Calculated properties

compound	space group	case	theory	volume [Å³ per atom]	experiment
Y2Cr2In	Cmmm, orthorhombic	-	HSE06	21.6	-
dilanthanum triselenide (La2Se3)	P2_1/m, monoclinic	-	PET-OMat-S (machine-learned potential)	30.7	-
Mg2LiY	P4/mmm, tetragonal	2:2 superlattice	r²SCAN	24.5	-
CaCdO2	P4/nmm, tetragonal	2:2 superlattice	r²SCAN	13.4	-
ordered RbSr0.5Ca0.5As	P-4m2, tetragonal	-	PET-OMat-S (machine-learned potential)	38.2	-
ordered V2CSn0.5Ge0.5	P-3m1, trigonal	2:2 superlattice	PBEsol	12.3	-
ordered Nb2Co3Si0.5Ge0.5	P-3m1, trigonal	1:1 superlattice	PBEsol	12.6	-
ordered LaPd2SbAs0.5P0.5	P-4m2, tetragonal	1:1 superlattice	PBEsol	20.3	-
Zr2TaVN2	P4mm, tetragonal	-	r²SCAN	13.6	-
Zr6Si2BC	Amm2	2 + 2 superlattice	r²SCAN	17.7	-
L12 TaRh3	-	-	HSE06	14.2	volume 14.38 Å³/atom (diffraction)
CuPdSn	I4/mmm, tetragonal	-	MACE-MPA-0 (machine-learned potential)	17.2	-
NbGa	I4_1/amd, tetragonal	-	r²SCAN	16.5	-
Ta2WMn	P4/mmm	-	SevenNet-0 (machine-learned potential)	15.7	-
Zr8NiPtGa2	P422, tetragonal	-	HSE06	19.9	-
ordered RbIn0.5Ga0.5AsH	P3m1, trigonal	3:3 superlattice	PBEsol	24.3	-